Task: estimate the DFT (r2SCAN) result for Ga1 In2 P2 Sb1 (Cm).
Answer: cell volume per atom 26.6 Å^3/atom

Task: estimate the r2SCAN+SOC result for zirconium ruthenium silicide (ZrRu₂Si₂) (I4/mmm).
Answer: cell volume per atom 15.5 Å^3/atom

Task: estimate the DFT (r2SCAN) result for the Ti-Al compound TiAl₃ (Fmmm).
Answer: cell volume per atom 15.6 Å^3/atom

Task: estimate the PET-MAD-S 1.6 (machine-learned potential) result for the Ba-Ca-Au compound BaCa₂Au₂ (Cmc2₁).
Answer: cell volume per atom 31.3 Å^3/atom

Task: estimate the DFT-PBEsol result for the Ag-Pd-Cd compound Ag₃Pd₃Cd₂ (Fmmm).
Answer: cell volume per atom 16.3 Å^3/atom

Task: estimate the r2SCAN+rVV10 result for the Ba-Zn-In compound BaZnIn₃ (I4mm).
Answer: cell volume per atom 26.9 Å^3/atom

Q: What does DFT (r2SCAN) give for Al5 As1 Te4 (Immm)?
A: The cell volume per atom is 23.5 Å^3/atom.

Q: What does DFT-PBEsol give for the Sr-Cu compound SrCu (R3̄m)?
A: The cell volume per atom is 29.9 Å^3/atom.

Experimentally, AuCu3 (Pm-3m) has a volume of 13.08 Å³/atom (diffraction).
Q: What does DFT (r2SCAN) give for AuCu3 (Pmmm)?
A: The cell volume per atom is 13.1 Å^3/atom.

Task: estimate the hybrid DFT (HSE06) result for tin ruthenium phosphide (Sn₄RuP₄) (P1).
Answer: cell volume per atom 21.8 Å^3/atom

Task: estimate the PET-MAD-S 1.6 (machine-learned potential) result for Ba1 Ca1 Mg1 Mo1 O6 (F4̄3m).
Answer: cell volume per atom 12.6 Å^3/atom

Task: estimate the DFT-PBEsol result for Ag1 Al3 As2 Te2 (P4̄m2).
Answer: cell volume per atom 26.2 Å^3/atom

Q: What does MACE-MPA-0 (machine-learned potential) give for rubidium osmium oxide (Rb₂OsO₄) (I4̄2m) (remark: doubtful: it relaxed to a cell whose proportions differ from the given one's by over 8%)?
A: The cell volume per atom is 26.0 Å^3/atom.

Q: What does hybrid DFT (HSE06) give for ordered In₀.₈Al₀.₂P₀.₆Sb₀.₄ (Imm2)?
A: The cell volume per atom is 28.0 Å^3/atom.

Task: estimate the hybrid DFT (HSE06) result for barium magnesium arsenide (Ba₂MgAs₂) (Cmc2₁).
Answer: cell volume per atom 32.7 Å^3/atom

Q: What does PET-MAD-S 1.6 (machine-learned potential) give for ordered In₀.₅Al₀.₅P₀.₇₅Sb₀.₂₅ (Cm)?
A: The cell volume per atom is 24.9 Å^3/atom.

Task: estimate the DFT-PBEsol result for cesium scandium cobalt bromide (Cs₂ScCoBr₆) (P3̄m1).
Answer: cell volume per atom 30.2 Å^3/atom

Q: What does DFT (r2SCAN) give for Ba2GeBi2 (C2/m)?
A: The cell volume per atom is 37.5 Å^3/atom.

Q: What does SevenNet-0 (machine-learned potential) give for ordered Ge₀.₅Si₀.₅O₂ (Pc)?
A: The cell volume per atom is 16.1 Å^3/atom.

Q: What does PET-MAD-S 1.6 (machine-learned potential) give for CSi4 (Imm2)?
A: The cell volume per atom is 15.5 Å^3/atom.

Q: What does SOGGA give for Al5 As5 Sc1 Se1 (P1)?
A: The cell volume per atom is 18.4 Å^3/atom.

Task: estimate the DFT (r2SCAN) result for Ag2 Se1 Si1 Te2 (Cmc2₁).
Answer: cell volume per atom 28.4 Å^3/atom

Task: estimate the r2SCAN+D3(BJ) result for Hf2TaSe6 (R-3).
Answer: cell volume per atom 23.9 Å^3/atom

Task: estimate the DFT-PBEsol result for Sc4Ge2N (I4/mmm).
Answer: cell volume per atom 17.8 Å^3/atom

Task: estimate the DFT-PBEsol result for ruthenium iridium sulfide (Ru₃IrS₈) (R3̄).
Answer: cell volume per atom 14.6 Å^3/atom

Q: What does DFT-PBEsol give for Zn4Si3GeAs8 (C2)?
A: The cell volume per atom is 21.8 Å^3/atom.

Task: estimate the PET-MAD-S 1.6 (machine-learned potential) result for C1 Hf1 N1 Ta1 (R3̄m).
Answer: cell volume per atom 11.4 Å^3/atom

Q: What does DFT (r2SCAN) give for the Nb-Pt-Cu compound Nb₅Pt₄Cu (P4/mmm)?
A: The cell volume per atom is 15.9 Å^3/atom.

Q: What does PET-OMat-S (machine-learned potential) give for vanadium manganese tin silicide (V₂MnSn₂Si₄) (C2)?
A: The cell volume per atom is 14.9 Å^3/atom.

Q: What does PET-OMat-S (machine-learned potential) give for AgHg2GaSe2S2 (Fmm2)?
A: The cell volume per atom is 26.3 Å^3/atom.

Task: estimate the DFT (r2SCAN) result for ordered Si₀.₅Ge₀.₂₅Sn₀.₂₅ (Ama2).
Answer: cell volume per atom 24.2 Å^3/atom

Task: estimate the DFT-PBEsol result for ordered Sn₀.₅Ge₀.₅Se₀.₁₂₅S₀.₁₂₅Te₀.₇₅ (P1̄).
Answer: cell volume per atom 26.8 Å^3/atom